DFT results

Rb2Li2SeTe (space group #99) | MVS | computed band gap: 3.55 eV
Cs2AgTaSe4 (space group #70), uniaxial strain ∥ [010]: +1% | PET-MAD-S 1.6 (machine-learned potential) | volume: 35.9 Å³ per atom
In3AlNSb3 (space group #38) | r²SCAN (remark: without LO-TO splitting) | highest zone-center phonon frequency: 447 cm⁻¹
CsBaCO3F (space group #187) | PBEsol | lowest optical phonon at the zone centre (negative if imaginary): 65.61 cm⁻¹ | mean electronic relative permittivity: 2.596 | long-wavelength refractive index (mean over directions): 1.611 | birefringence (extraordinary less ordinary index): -0.110
Li3UO4 (space group I4/mmm), +1% uniaxial strain along [100] | HSE06 | net magnetic moment: 0.12 μB per atom
ZrAg2 (space group #139) | r²SCAN | lowest optical phonon at the zone centre (negative if imaginary): 135.3 cm⁻¹
ordered Sc0.5In0.5N (space group #129), +1.5% biaxial strain parallel to (001) | TPSSh | computed band gap: 1.23 eV
KBr2 (space group #12), +3% biaxial strain parallel to (100) | PBEsol | longest distance from K to its first shell of neighbours: 3.405 Å | strain normal to the (100) plane: -4.564 %
BaCaBeSb2 (space group #36), -1.6% biaxial strain parallel to (100) | PBEsol | energy relative to the unstrained cell: 3.327 meV/atom | mean in-plane stress, positive in tension: -1.173 GPa
MgGeP2O8 (space group #12) | r2SCAN+D3(BJ)-ATM | formation energy: -2.41 eV per atom
NbS2 (niobium(IV) sulfide) (space group #160), constrained to the NbSe2 lattice | optB88-vdW (remark: without LO-TO splitting) | highest zone-center phonon frequency: 358 cm⁻¹ [measured: unstrained NbS2 (3-layer polytype, R3m): highest zone-centre phonon 450 cm⁻¹ (Raman spectroscopy)]
Cs2SnCl4I2 (space group I4/mmm) | r²SCAN | static dielectric constant: 6.8